Computed values

| Crystal | Symmetry | System | Functional | Remark | Result | experiment |
|---|---|---|---|---|---|---|
| O1-NiO2 | #164 | - | TM | - | electron effective mass m* 0.86 m₀ | - |
| Ni3Pt4Cr | #139 | -3.6% uniaxial deformation along [001] | HSE06 | - | net magnetization 0.9 μB/atom | - |
| NpSi2 | #15 | uniaxial strain ∥ [010]: +3.6%, transverse dimensions constant | LDA | - | density of states N(E) averaged over approximately EF ± 0.4 eV 2.002 states/eV per atom; maximum atom-resolved spin moment 3.327 μ_B | - |
| Mg2LaTaO6 | R-3 | +2% uniaxial strain along [11-20] | HSE06 | - | mean atomic volume 13 Å^3/atom | - |
| BaMnAs | P4/nmm | at 4.5 GPa | BLYP | doubtful: it relaxed to a cell whose proportions differ from the given one's by over 8% | mean atomic volume 25 Å^3/atom | - |
| Nb2CdCa3O9 | #164 | - | r²SCAN | doubtful | directional harmonic mean hole mass ⟨1/mh*⟩⁻¹ 1.292 m₀ | - |
| AlPdMg2 | #123 | - | PBEsol | - | density of states N(E) averaged over approximately EF ± 0.2 eV 0.346 states/eV per atom; Fermi-surface average of vF 9.111 10⁵ m/s | - |
| Zn6MgSe5Te2 | #160 | biaxial ε∥ = -1.6%, (0001) plane | HSE06 | - | computed Eg^dir 1.190 eV | - |
| Ag6Ge2O7 | #4 | +2% uniaxial deformation along [001] | PET-OMAD-S (machine-learned potential) | - | mean atomic volume 14 Å^3/atom | unstrained Ag6Ge2O7 (P21): volume 14.50 Å³/atom (diffraction) |
| CaLaGa4 | F-43m | - | LDA | - | heat of formation -0.5 eV atom⁻¹ | - |
| Sn3CdO4 | #107 | - | LDA | - | directional harmonic mean hole mass ⟨1/mh*⟩⁻¹ 0.618 m₀ | - |
| Pd2Co9Fe | #156 | - | r²SCAN | without LO-TO splitting | highest-frequency Γ mode without LO–TO splitting 307 cm-1 | - |